{"compound": "Al2O3", "space_group": "P63/mmc", "system": "under an applied pressure of 8 GPa", "method": "r²SCAN", "remark": "without LO-TO splitting", "highest zone-center phonon [cm⁻¹]": 910, "measured": "Al2O3 (corundum, R-3c) at ambient pressure: highest zone-centre phonon = 751 cm⁻¹ (ceramic, Raman backscattering)"}